Within WC, NaBa2O6I (space group Fm-3m) is found to have a calculated lowest direct bandgap of 1.909 eV.

trigonal ordered Hf<sub>0.25</sub>Zr<sub>0.75</sub>S<sub>1.5</sub>Se<sub>0.5</sub> (space group P3m1) was studied in r2SCAN+rVV10, where its calculated lowest direct bandgap equals 0.938 eV.

monoclinic SrSnSb<sub>2</sub>O<sub>8</sub> (space group C2/m) was studied in rSCAN, where its calculated lowest direct bandgap equals 2.286 eV.

Within GW (G0W0@PBEsol), Ga3AlPAs3 (space group P3m1) (+2% biaxial strain in the (10-10) plane) is found to have a calculated lowest direct bandgap of 1.394 eV.

SnSi3Sb4S4 (space group P1) was studied in TASK, where its calculated lowest direct bandgap equals 1.426 eV.

Within r2SCAN0, CS14 (space group R-3m) is found to have a calculated lowest direct bandgap of 4.459 eV.

MgIn2CdCl6 (space group R3) was studied in DFT (LDA), where its calculated lowest direct bandgap equals 3.042 eV.

monoclinic Pd<sub>2</sub>SnS<sub>6</sub> (space group C2/m) was studied in HSE06+D3(BJ), where its calculated lowest direct bandgap equals 1.468 eV.

orthorhombic Ti<sub>2</sub>N<sub>2</sub>S (space group Cmc2<sub>1</sub>) (under uniaxial strain of +2% in the [001] direction) was studied in DFT-PBEsol, where its calculated lowest direct bandgap equals 1.402 eV.

Within hybrid DFT (HSE06), orthorhombic InGa<sub>6</sub>As<sub>5</sub>P<sub>2</sub> (space group Imm2) is found to have a calculated lowest direct bandgap of 1.392 eV.

orthorhombic GaSeS (space group Pmna) was studied in DFT-PBEsol (remark: doubtful: it relaxed to a cell whose proportions differ from the given one's by over 8%), where its calculated lowest direct bandgap equals 1.934 eV.

orthorhombic ordered Mg<sub>0.5</sub>Cd<sub>0.5</sub>Se (space group Amm2) (+0.5% biaxial strain parallel to (100)) was studied in hybrid DFT (HSE06), where its calculated lowest direct bandgap equals 2.335 eV, its median ħω of optical transitions equals 6.707 eV, its elastic strain energy equals 0.074 meV per atom and its ⟨σ<sub>∥</sub>⟩ (tension positive) equals 0.186 GPa.

trigonal Sc<sub>2</sub>CuInO<sub>5</sub> (space group P3m1) was studied in TPSSh (remark: doubtful: the run may have ended in a false, metastable or unconverged electronic or spin state), where its calculated lowest direct bandgap equals 0.268 eV.

Within evGW@r2SCAN, orthorhombic BiN<sub>2</sub>F<sub>5</sub> (space group Immm) is found to have a calculated lowest direct bandgap of 8.232 eV.

Within WC, CuAu-ordered CuGaS2 (space group P-4m2) is found to have a calculated lowest direct bandgap of 0.617 eV. Experiment gives CuGaS2 (chalcopyrite, I-42d) a band gap of 2.43 eV.

tetragonal Sc<sub>2</sub>OS<sub>2</sub> (space group P4/nmm) ((001) biaxial strain, ε<sub>∥</sub> = +3.6%, ε<sub>⊥</sub> = 0) was studied in hybrid DFT (HSE06), where its calculated lowest direct bandgap equals 1.118 eV.

trigonal CdZrF<sub>6</sub> (space group P-31c) ((0001) biaxial strain, ε<sub>∥</sub> = -1.5%, ε<sub>⊥</sub> = 0) was studied in hybrid DFT (HSE06), where its calculated lowest direct bandgap equals 8.134 eV.

scheelite LuVO<sub>4</sub> (under uniaxial strain of +2% in the [110] direction) was studied in hybrid DFT (HSE06), where its calculated lowest direct bandgap equals 4.042 eV and its median ħω of optical transitions equals 8.317 eV. In experiments on unstrained LuVO4 (I41/amd), the band gap is 3.76 eV (optical absorption).

orthorhombic ordered Ba<sub>0.5</sub>Ca<sub>0.5</sub>Mg<sub>2</sub>Sb<sub>2</sub> (space group Cmmm) (lattice fixed to that of BaCaMg<sub>4</sub>Bi<sub>4</sub>) was studied in hybrid DFT (HSE06), where its calculated lowest direct bandgap equals 0.926 eV.

Within hybrid DFT (HSE06), orthorhombic Ag<sub>2</sub>SnSSe<sub>2</sub> (space group Cmc2<sub>1</sub>) (+3.38% shear deformation between [010] and [100]) is found to have a calculated lowest direct bandgap of 0.952 eV, an elastic strain energy of 1.176 meV per atom and a stress in shear of 0.408 GPa.

orthorhombic Ba<sub>2</sub>HfOS<sub>3</sub> (space group Immm) (-0.5% biaxial strain parallel to (001)) was studied in hybrid DFT (HSE06), where its calculated lowest direct bandgap equals 2.588 eV, its elastic strain energy equals 0.859 meV per atom and its ⟨σ<sub>∥</sub>⟩ (tension positive) equals -1.042 GPa.

Within TPSSh, C6F8O4 (space group P-1) (at 4.5 GPa) is found to have a calculated lowest direct bandgap of 4.136 eV.

Within DFT (r2SCAN), trigonal RaTiSeO<sub>6</sub> (space group P312) (at 6 GPa) is found to have a calculated lowest direct bandgap of 2.176 eV.

Within hybrid DFT (HSE06), β-TaNO (space group P2<sub>1</sub>/c) (at 15 GPa) is found to have a calculated lowest direct bandgap of 3.323 eV. Experiment gives TaNO (P21/c) at ambient pressure a smallest direct gap of 2.67 eV (powder, optical).

monoclinic Ti<sub>5</sub>Pt<sub>3</sub>Ni<sub>2</sub>Ge<sub>5</sub> (space group C2) (at 10 GPa) was studied in evGW@r2SCAN, where its calculated lowest direct bandgap equals 1.236 eV.

C10H8N6 (space group P21/c) (+3.38% shear strain between [100] and [010]) was studied in HSE06+D3, where its calculated lowest direct bandgap equals 4.304 eV, its elastic strain energy equals 0.234 meV per atom and its stress in shear equals 0.233 GPa.

rhombohedral CdBi<sub>2</sub>S<sub>4</sub> (space group R-3m) (under uniaxial strain of +0.75% in the [1-100] direction) was studied in HSE06+D3, where its calculated lowest direct bandgap equals 1.661 eV, its elastic strain energy equals 0.250 meV per atom and its applied uniaxial stress (σ > 0 for tension) equals 0.576 GPa.

Within DFT-PBEsol, tetragonal Hg<sub>2</sub>GeTe<sub>4</sub> (space group I-4) (-3% biaxial strain parallel to (100)) (remark: doubtful: the gap is so narrow that the bands may be crossed or inverted) is found to have a calculated lowest direct bandgap of 0.114 eV. In the lab, unstrained Hg2GeTe4 (I-4) shows a band gap of 0.4 eV (polycrystal, Goldsmid-Sharp estimate from the measured Seebeck maximum).

Sc3SbIn2F14 (space group Imm2) (at 20 GPa) was studied in hybrid DFT (HSE06), where its calculated lowest direct bandgap equals 4.350 eV.

Within DFT (LDA), orthorhombic ordered Fe<sub>2</sub>Si<sub>1.5</sub>Ge<sub>1.5</sub> (space group C222) (remark: doubtful: the gap is so narrow that the bands may be crossed or inverted) is found to have a calculated lowest direct bandgap of 0.111 eV.

Within MS1, triclinic YBrClI (space group P-1) (under uniaxial strain of +1% in the [010] direction) is found to have a calculated lowest direct bandgap of 3.175 eV.

Ag2ZnSiS2Se2 (space group C2) was studied in SCAN0, where its calculated lowest direct bandgap equals 2.866 eV.